First-principles data

| compound | symmetry | system | functional | remark | result | experimental value |
|---|---|---|---|---|---|---|
| cuprostibite (Cu₂Sb) | - | (001) surface plane, 18.5-Å-thick slab | DFT-LDA | - | density of states within about 0.2 eV of the Fermi energy 0.341 states/eV per atom | - |
| PtTiSi₂ | Pmn2₁ | - | AM05 | - | density of states within about 0.2 eV of the Fermi energy 0.444 states/eV per atom | - |
| B2 MnPd | Pm-3m | (110) surface, 8.7 Å film | DFT (PBEsol) | not the ground state | density of states within about 0.2 eV of the Fermi energy 0.560 states/eV per atom; spin polarisation near the Fermi level -44.92 % | - |
| ZrTiPTe₂ | R3m | isolated sheet, 1-layer slab | LDA (VWN) | - | density of states within about 0.2 eV of the Fermi energy 0.498 states/eV per atom | - |
| ZrTa5C6 | C2/m | (100) surface, 4.8 Å film | DFT (r2SCAN) | - | density of states within about 0.2 eV of the Fermi energy 0.589 states/eV per atom | - |
| Sn₃TiSe₈ | P2/m | isolated sheet, 1-layer slab | DFT-LDA | doubtful | density of states within about 0.2 eV of the Fermi energy 0.290 states/eV per atom | - |
| rocksalt SiC | Fm-3m | (001) surface plane, 12.2-Å-thick slab | DFT (r2SCAN) | - | density of states within about 0.2 eV of the Fermi energy 0.212 states/eV per atom | - |
| TaVC₂ | P4/mmm | (110) surface plane, 10.8-Å-thick slab | DFT (PBE) | - | density of states within about 0.2 eV of the Fermi energy 0.557 states/eV per atom | - |
| ordered W₀.₅Mo₀.₅Si | P-3m1 | (10-10) surface plane, 10.7-Å-thick slab | r²SCAN+rVV10 | - | density of states within about 0.2 eV of the Fermi energy 0.539 states/eV per atom | - |
| Ga₃Ni₂ | P-3m1 | (0001) surface plane, 4.9-Å-thick slab | DFT (PBE) | - | density of states within about 0.2 eV of the Fermi energy 0.591 states/eV per atom | - |
| monoclinic MoTe₂ | - | isolated sheet, 1-layer slab | PBE+D3(BJ) | doubtful | density of states within about 0.2 eV of the Fermi energy 0.255 states/eV per atom | - |
| InTe-II | - | - | DFT-LDA | - | density of states within about 0.2 eV of the Fermi energy 0.496 states/eV per atom | - |
| Mo₂WTaS₈ | Cm | isolated sheet, 1-layer slab | DFT-LDA | - | density of states within about 0.2 eV of the Fermi energy 0.270 states/eV per atom | - |
| Al₅Mg | C2/m | (010) surface plane, 5.8-Å-thick slab | DFT (PBEsol) | doubtful | density of states within about 0.2 eV of the Fermi energy 0.335 states/eV per atom | - |
| HfTiC2 | P4/mmm | (110) surface, 8.9 Å film | DFT-LDA | - | density of states within about 0.2 eV of the Fermi energy 0.179 states/eV per atom | - |
| GaSbP6 | R3m | (11-20) surface, 18.2 Å film | DFT-LDA | - | density of states within about 0.2 eV of the Fermi energy 0.212 states/eV per atom | - |
| Ta₂Si | I4/mcm | (101) surface plane, 5.8-Å-thick slab | DFT (PBE) | - | density of states within about 0.2 eV of the Fermi energy 0.824 states/eV per atom | - |
| TiSe | Pnma | (001) surface plane, 9.3-Å-thick slab | DFT (PBE) | - | density of states within about 0.2 eV of the Fermi energy 1.396 states/eV per atom | - |
| hcp Li | - | - | DFT (r2SCAN) | - | density of states within about 0.2 eV of the Fermi energy 0.453 states/eV per atom; mean Fermi velocity ⟨v_F⟩ 8.702 10⁵ m/s | - |
| MnFeCl4 | C2/m | sheet, 1 layer | rev-vdW-DF2 | - | density of states within about 0.2 eV of the Fermi energy 0.662 states/eV per atom; spin polarisation near the Fermi level -99.99 %; largest single-site spin moment (m_max) 4.411 μB | - |
| L10 NiCo | P4/mmm | - | DFT (PBEsol) | - | density of states within about 0.2 eV of the Fermi energy 1.113 states/eV per atom; mean Fermi velocity ⟨v_F⟩ 3.205 10⁵ m/s; spin polarisation near the Fermi level -73.08 %; largest single-site spin moment (m_max) 1.657 μB | NiCo (alloy, Fm-3m): ordered moment 1.8 μB (for Co, neutron diffuse scattering) |
| RuC₂ | Pmmn | - | optB88-vdW | - | density of states within about 0.2 eV of the Fermi energy 0.646 states/eV per atom | - |
| D023 Al₃Zr | - | (100) surface plane, 8.0-Å-thick slab | DFT (r2SCAN) | - | density of states within about 0.2 eV of the Fermi energy 0.471 states/eV per atom | - |
| B2 AlRu | - | (110) surface plane, 10.6-Å-thick slab | revPBE | - | density of states within about 0.2 eV of the Fermi energy 0.984 states/eV per atom | - |
| Sn₈AuPd | C222 | (010) surface plane, 17.3-Å-thick slab | DFT (r2SCAN) | doubtful | density of states within about 0.2 eV of the Fermi energy 0.418 states/eV per atom | - |
| Cu₂Au | P-3m1 | (11-20) surface plane, 5.4-Å-thick slab | DFT-LDA | - | density of states within about 0.2 eV of the Fermi energy 0.368 states/eV per atom | - |
| PbHgBa | C2/m | (001) surface plane, 12.2-Å-thick slab | DFT (PBEsol) | - | density of states within about 0.2 eV of the Fermi energy 0.490 states/eV per atom | - |
| FeCrTe₂ | P-3m1 | (10-10) surface plane, 13.9-Å-thick slab | DFT (PBEsol) | doubtful | density of states within about 0.2 eV of the Fermi energy 0.593 states/eV per atom; spin polarisation near the Fermi level 39.47 % | - |
| Hf2TiCN2 | Imm2 | (010) surface, 6.8 Å film | DFT (PBE) | - | density of states within about 0.2 eV of the Fermi energy 0.285 states/eV per atom | - |
| Mo | - | (110)-oriented film, thickness of about 9 Å, with substitution of the outermost Mo by Fe | DFT (PBE) | - | density of states within about 0.2 eV of the Fermi energy 1.040 states/eV per atom; spin polarisation near the Fermi level -20.74 %; largest single-site spin moment (m_max) 2.558 μB | - |
| ordered Hf₀.₅Ti₀.₅Si₂ | F222 | (110) surface plane, 4.3-Å-thick slab | DFT (PBE) | - | density of states within about 0.2 eV of the Fermi energy 0.502 states/eV per atom | - |
| WMoN2 | P3m1 | (11-20) surface, 7.3 Å film | DFT (PBEsol) | - | density of states within about 0.2 eV of the Fermi energy 0.462 states/eV per atom | - |